Crystal  Symmetry  Case  Theory  Remark  Result  expt.
BaThSc2Ge2N  P4/nmm  -  r2SCAN  -  modulus of rigidity 45 GPa; E-modulus 107 GPa  -
KTlLa2Se4  R-3m  -  r2SCAN+rVV10  -  bulk elastic modulus 39 GPa  -
Sr3P2O  P4/mbm  -  HSE06  -  calculated Eg (direct) 1.86 eV; calculated Eg (with SOC) 1.09 eV  -
Au8RuSb7F48  P-1  -  r2SCAN+rVV10  -  bulk elastic modulus 24 GPa  -
K2NaSrCaY3Mn4O16  P-1  -  HSE06  -  calculated band gap 1.68 eV  -
Y2SiBr2  P-3m1  -  r2SCAN+D4  -  enthalpy of formation -1.61 eV per atom  -
Fe13Ir3  P4/mmm  H interstitial (H_i)  r2SCAN  -  single-atom hydrogen binding energy in the host -0.23 eV; relaxation volume of one H interstitial 2.4 Å3; change in total magnetic moment of the cell on adding one H atom -0.03 μ_B; net moment loss −ΔM on addition of one H atom 0.03 μ_B  -
Sc4B2N3  P-3m1  (10-13) surface  r2SCAN  -  work function 2.97 eV  -
Sc17Zr18Mo  P312  -  PBEsol  -  net magnetic moment μ 0.00 μB per atom  -
enargite Cu3AsS4  -  -  HSE06+D3  -  calculated band gap 1.40 eV  band gap 1.24 eV
scheelite-type CaMoO4  I41/a  -  DD-r2SCANH with spin-orbit coupling  -  offset of the lowest direct gap above the band gap computed with DD-r²SCANH 0.00 eV  -
scandium difluoride  P21/c  -  HSE06  -  calculated band gap 1.57 eV  -
Cu25As2Se10  P1  -  PBEsol  -  average volume per atom 15.7 Å3/atom  -
Zr5Si4  P41212  -  r2SCAN  -  D_calc 5.67 g/cc; ΔE vs. competing phases 0 meV atom⁻¹; cohesive energy 6.19 eV per atom; total density of states (TDOS) at EF 0.52 per eV per atom  density 5.682 g/cm³ (X-ray)
SmTc2Ge2  I4/mmm  -  r2SCAN  4f levels left out  calculated band gap 0.00 eV  -
Y2OsPtAl2  Pmc21  -  r2SCAN  -  average volume per atom 19.4 Å3/atom  -